DFT results

We ran PET-MAD-S 1.6 (machine-learned potential) on rhombohedral HfHgF6 (space group No. 148) (remark: doubtful: it relaxed to a cell whose proportions differ from the given one's by over 8%) and found that its volume per atom is 16 A^3/atom.
We ran GGA-PBEsol on Sr2SeTe (space group R-3m) and found that its minimum optical phonon frequency ω_min at the Γ point (imaginary modes negative) is 97.52 cm^-1, its ⟨ε∞⟩ is 5.878, its direction-averaged lattice contribution to the thermal conductivity at 300 K is 6.657 W/(m·K), its lattice thermal conductivity perpendicular to the c axis at 300 K is 6.342 W/(m·K), its κL,c(300 K) is 7.289 W/(m·K) and its directionally averaged lattice thermal conductivity at 300 K without isotope scattering is 6.893 W/(m·K).
We ran r2SCAN+rVV10 on Hf2SnPtS8 (space group P3m1) and found that its calculated density is 5.934 g cm⁻³, its ⟨dNN⟩ is 2.510 Å, its a is 3.613 Å, its unit-cell edge length c is 22.95 Å and its mean distance between the hafnium site and the 6 closest atoms is 2.538 Å.
We ran r²SCAN on orthorhombic PtIrW2 (space group No. 47) and found that its a is 2.734 Å, its length of lattice vector b is 4.024 Å, its unit-cell edge length c is 5.479 Å, its calculated density is 20.80 g cm⁻³ and its ⟨dNN⟩ is 2.692 Å.
When Ba2IrZnN (space group P4/mmm) (+1% uniaxial strain along [110]) is calculated with HSE, the minimum optical phonon frequency ω_min at the Γ point (imaginary modes negative) is 29.19 cm^-1.
We ran SevenNet-0 (machine-learned potential) on orthorhombic Al2In3P4Sb (space group No. 44) ([100] axis strained uniaxially by -1.6%) (remark: without LO-TO splitting) and found that its ω_max(Γ) is 379 cm^-1.
We ran PET-OMAD-S (machine-learned potential) on SrSe3 (space group Pc) and found that its minimum optical phonon frequency ω_min at the Γ point (imaginary modes negative) is 34.91 cm^-1.
We ran r²SCAN on Nb3Sb (space group Pm-3n) (+1.2% biaxial strain in the (110) plane) and found that its DOS within ~0.2 eV of EF is 0.539 states/eV per atom, its energy difference ΔE with respect to the unstrained lattice is 4.864 meV atom⁻¹ and its mean in-plane stress σ∥ (positive = tensile) is 3.464 GPa.
We ran MACE-MPA-0 (machine-learned potential) on TiV3Mo2C3 (space group P3m1) and found that its K0 is 249 GPa.
We ran HSE on cubic InPdNiSc (space group No. 216) and found that its formation energy is -0.7 eV atom⁻¹.
When orthorhombic CsBrF2 (space group No. 58) is calculated with GGA-PBEsol, the εs is 6.
When orthorhombic CdBa3O4 (space group No. 65) is calculated with GGA-PBEsol, the formation energy is -2.1 eV atom⁻¹.
We ran r2SCAN+D3(BJ)-ATM+SOC on In3Ga2P2As3 (space group R3m) and found that its volume per atom is 25 A^3/atom.
When tetragonal BeCaSe2 (space group No. 122) is calculated with r²SCAN, the computed energy gap is 2.8 eV.
When cubic Ta2Nb (space group No. 227) is calculated with SevenNet-0 (machine-learned potential), the K0 is 162 GPa.
When Hg4SSe2Te (space group R3m) is calculated with r2SCAN+SOC, the formation energy is -0.2 eV atom⁻¹.
When hexagonal Al5C3N (space group No. 186) (ε_biax = -3% in the (10-10) plane) is calculated with r²SCAN, the minimum optical phonon frequency ω_min at the Γ point (imaginary modes negative) is 87.43 cm^-1, the ⟨ε∞⟩ is 6.412 and the direction-averaged n(0) is 2.532.
We ran PET-MAD-S 1.6 (machine-learned potential) on Sc4Bi2AsTe (space group Cmmm) and found that its K0 is 64 GPa.
When rhombohedral TaAgCl6 (space group No. 148) (biaxially strained by +1.5% in the (0001) plane, cell otherwise fixed) is calculated with r²SCAN (remark: without LO-TO splitting), the ω_max(Γ) is 374 cm^-1.
When RuRh7 (space group Fm-3m) is calculated with PET-OMAD-S (machine-learned potential) (remark: without LO-TO splitting), the ω_max(Γ) is 241 cm^-1.
When AgAlSe2 (space group P3m1) (+1% uniaxial strain along [1-100]) is calculated with DD-RSH-CAM, the computed energy gap is 1.9 eV. When unstrained AgAlSe2 (chalcopyrite, I-42d) is measured, the band gap is 2.55 eV.
When rhombohedral GaCdPdBa (space group No. 160) ([0001] axis strained uniaxially by +1%) is calculated with r²SCAN, the volume per atom is 27 A^3/atom.
We ran GGA-PBEsol on orthorhombic CuRu2Sc3 (space group No. 65) and found that its K0 is 136 GPa.
We ran vdW-DF2 on ScIr2In (space group P4/mmm) and found that its DOS within ~0.2 eV of EF is 0.242 states/eV per atom and its mean magnitude of the group velocity on the Fermi surface is 5.405 10⁵ m/s.
When tetragonal ZnCuBa4 (space group No. 123) is calculated with PET-OMat-S (machine-learned potential), the volume per atom is 42 A^3/atom.
When rhombohedral TaNaN2 (space group No. 166) (at a pressure of 10 GPa) is calculated with HSE06@PBE, the computed Eg (direct) is 3.213 eV.
When orthorhombic Zn3SSe2 (space group No. 44) is calculated with r2SCANh, the computed Eg (direct) is 2.697 eV.
We ran HSE on monoclinic CdZnHgMgTe4 (space group No. 8) and found that its volume per atom is 33 A^3/atom.
We ran GGA-PBEsol on rhombohedral LuNaPo2 (space group No. 166) (+2.4% uniaxial deformation along [11-20], cell otherwise fixed) (remark: doubtful) and found that its ⟨ε∞⟩ is 9.368 and its direction-averaged n(0) is 3.061.
We ran r²SCAN on titanium dioxide-II (space group No. 60) (ε_biax = -1% in the (001) plane) and found that its maximum first-shell bond length around titanium is 2.072 Å and its strain perpendicular to the (001) plane is 0.846 %.
We ran GGA-PBEsol on Lu2C3N6 (space group R-3c) and found that its volume per atom is 15 A^3/atom. Measurements on Lu2C3N6 (R-3c) find a volume of 15.13 Å³/atom (293 K, diffraction).
We ran rVV10 on rhombohedral Bi2Te3 (space group R-3m) (-1.2% uniaxial strain along [1-100]) and found that its volume per atom is 36 A^3/atom. Experimentally, unstrained Bi2Te3 (R-3m) has a volume of 33.87 Å³/atom (diffraction).